r²SCAN+rVV10 gives TlSnF3 (Cm) a bulk modulus of 22 GPa. r2SCAN meta-GGA predicts that D1a Ni4W has a volume of 11.4 Å³/atom. As measured, it has a volume of 11.67 Å³/atom (diffraction). rev-vdW-DF2 gives YCl2F (P6_3/mmc) a density of 3.49 g/cm³ and an energy above competing phases of 21 meV/atom. r2SCAN meta-GGA gives Sr7V2H2O9 (Immm) a volume of 14.3 Å³/atom. HSE06 hybrid DFT gives GaBa3GeH5 (R3m) a theoretical band gap of 1.18 eV. DFT (PBE) predicts that strontium zinc oxysulfide (P6_3mc) has a density of 4.25 g/cm³, an energy above competing phases of -43 meV/atom and a cohesive energy of 4.06 eV/atom. r2SCAN meta-GGA predicts that potassium borohydride (Fm-3m) has a density of 1.15 g/cm³, an energy above competing phases of 90 meV/atom and a cohesive energy of 3.10 eV/atom. When KBH4 (cubic, Fm-3m) is measured, the density is 1178 kg/m³ (298 K). r²SCAN+rVV10 gives GdAsO4 (Cmcm) (remark: the magnetic order is undecided) a largest atomic moment of 6.87 μB, a magnetisation of 0.00 T and a lead of parallel spins over the best other order of 0.0 meV per magnetic atom. r2SCAN meta-GGA predicts that Ni2Ta4C (Fd-3m) has a density of 14.47 g/cm³, an energy above competing phases of -4 meV/atom, a cohesive energy of 7.43 eV/atom and a states at Fermi level of 0.88 per eV per atom. DD-r²SCANH predicts that potassium dodecahydro-closo-dodecaborate (Fm-3) has an excess of the least direct gap over the band gap by DD-r2SCANH of 0.05 eV. r²SCAN+rVV10 predicts that CsGaTe2 (C2/c) has an energy given off on taking up O2 of 5.47 eV per molecule and a mass that the first step takes up as O2 of 5.2 %. HSE06 hybrid DFT gives TlCs3F6 (Fm-3m) a volume of 24.6 Å³/atom. Experiment gives TlCs3F6 (I4/mmm) a volume of 22.22 Å³/atom (diffraction). r²SCAN+U predicts that VCrNaF6 (P312) has an energy of formation of -3.04 eV/atom. HSE06 hybrid DFT gives ScLiTe2 (P-3m1) a theoretical band gap of 1.30 eV. r2SCAN meta-GGA gives PdIr3Na2B4 (C2) a net moment of 0.00 μB/atom. r2SCAN meta-GGA gives Bi2Pt2Li4Na (P3m1) a density of 8.81 g/cm³, a cohesive energy of 3.08 eV/atom and a states at Fermi level of 0.186 per eV per atom. r²SCAN+U predicts that PdMnLa2O6 (R-3) has a largest atomic moment of 3.72 μB, a magnetisation of 0.00 T and a lead of parallel spins over the best other order of -8 meV per magnetic atom. HSE06 hybrid DFT predicts that titanite-type CaSi2O5 (C2/c) has a volume of 10.1 Å³/atom. When it is measured, the volume is 10.00 Å³/atom (diffraction). r2SCAN meta-GGA predicts that AuInPb (F-43m) has a volume of 26.2 Å³/atom. DFT (PBE) gives Pt4OsFe2Mn3 (P4/mmm) a net moment of 0.00 μB/atom. r2SCAN meta-GGA gives GaNi5Ca3 (P-1) (without spin polarization) a density of 5.69 g/cm³, a cohesive energy of 3.82 eV/atom and a states at Fermi level of 0.404 per eV per atom. r²SCAN+rVV10 gives CsCaSb (P63/mmc) a volume of 44.9 Å³/atom. derived from r²SCAN and from the RPA on formation and cohesion (on PBE's orbitals) gives NiAs-type PtSb a correction by the RPA to the formation energy of 0.01 eV per atom. r2SCAN meta-GGA gives BaPt3B2 (P6/mmm) a net moment of 0.00 μB/atom.